Computed values

Ba$_{24}$AuIn$_{16}$P$_{31}$ in P1 | HSEsol | ΔE$_{f}$ -0.9 eV atom⁻¹
Na3Y7Ge2S8 in P1 | HSEsol | ΔE$_{f}$ -1.9 eV atom⁻¹
SrBi2O4 in C2/m | r2SCAN+U | ΔE$_{f}$ -1.9 eV atom⁻¹
WAsPSe2 in P3m1 | r2SCAN+rVV10 | ΔE$_{f}$ -0.3 eV atom⁻¹
ordered PdTe$_{1.5}$Se$_{0.5}$ in P6$_{3}$mc | r2SCAN | ΔE$_{f}$ -0.3 eV atom⁻¹
vasilite (Pd$_{16}$S$_{7}$) | PBEsol | ΔE$_{f}$ -0.3 eV atom⁻¹; vs lab value: formation enthalpy -579 kJ/mol, or -0.261 eV per atom (give or take 0.016, at 298 K, by high-temperature mixing calorimetry)
KScO2 in Pna21 | r2SCAN | ΔE$_{f}$ -2.9 eV atom⁻¹
Pa2SnO6 in I4/mmm | r2SCAN | ΔE$_{f}$ -3.2 eV atom⁻¹
Ga$_{20}$Nb$_{4}$PO$_{39}$N in P1 | r2SCAN | ΔE$_{f}$ -2.1 eV atom⁻¹
Hf$_{3}$N$_{2}$ in Immm | r2SCAN | ΔE$_{f}$ -1.5 eV atom⁻¹
Cs$_{2}$CuNbTe$_{4}$ in Fddd | r2SCAN+rVV10 | ΔE$_{f}$ -0.8 eV atom⁻¹
LiTiZn$_{2}$ in Fm-3m | r2SCAN | ΔE$_{f}$ -0.1 eV atom⁻¹